First-principles data

According to SevenNet-l3i5 (machine-learned potential), ScTaO<sub>4</sub> (scandium orthotantalate) (I-4m2, No. 119) has an elastic stiffness c44 of 31.27 GPa.
According to DFT-PBEsol, L12 TiCo<sub>3</sub> (Pm-3m, No. 221) has an elastic stiffness c44 of 136.1 GPa.
According to DFT-PBEsol, ZrN (zirconium mononitride) (Fm-3m, No. 225) (on the lattice of InN) has an elastic stiffness c44 of 117.3 GPa. In experiments on unstrained ZrN (rock salt, Fm-3m), the C44 is 138 GPa.
According to BLYP, Na (elemental sodium) (Im-3m, No. 229) has an elastic stiffness c44 of 6.44 GPa and a Poisson's ratio (Voigt–Reuss–Hill average) of 0.315. As measured, it has a C44 of 4.2 GPa (bcc) and a Poisson's ratio of 0.32 (polycrystal).
At the DFT-PBEsol level, NbAs (I41md) (on the lattice of NbP) shows an elastic stiffness c44 of 100.7 GPa, a Poisson's ratio (Voigt–Reuss–Hill average) of 0.314, a longitudinal wave speed c<sub>L</sub> in a polycrystal of 6.804 km/s, a transverse wave speed c<sub>T</sub> in a polycrystalline solid of 3.545 km/s and a Debye temperature from elastic constants of 473.1 K. In experiments on unstrained NbAs (Weyl semimetal phase, I41md), the Debye temperature is 450 K (single crystal, calorimetric, thermal relaxation calorimetry).
At the PW91 level, LaIn<sub>3</sub> (Pm-3m, No. 221) shows an elastic stiffness c44 of 29.22 GPa, a Poisson's ratio (Voigt–Reuss–Hill average) of 0.271, a longitudinal wave speed c<sub>L</sub> in a polycrystal of 3.453 km/s, a transverse wave speed c<sub>T</sub> in a polycrystalline solid of 1.935 km/s and a Debye temperature from elastic constants of 212.2 K. In experiments on LaIn3 (Pm-3m), the Debye temperature is 170 K (AuCu3 type, calorimetric, fit to heat capacity over 7-300 K).
According to DFT-PBE, Zn<sub>2</sub>BiBr (R-3m, No. 166) has an elastic stiffness c44 of 8.51 GPa.
At the SevenNet-0 (machine-learned potential) level, CaOsO<sub>2</sub>Se (P4/mmm, No. 123) shows an elastic stiffness c44 of 1.43 GPa and a Poisson's ratio (Voigt–Reuss–Hill average) of 0.421.